Simulation summary

formula & space group & system & theory & result & lab value \\
\hline
antifluorite K2Se & Fm-3m & - & r2SCAN+D4 & cell volume per atom 37 Å³/atom & volume = 37.69 Å³/atom (diffraction) \\
Ta4AlC3 & P63/mmc & - & AM05 & cell volume per atom 13 Å³/atom & volume = 12.64 Å³/atom (293 K, diffraction) \\
CsSc(SeO3)2 & #62 & - & optB88-vdW & E_f -1.9 eV/atom & - \\
CsNbB2O6 & #31 & at the r2SCAN geometry & QSGW with the vertex & theoretical min. direct gap 7.00 eV & - \\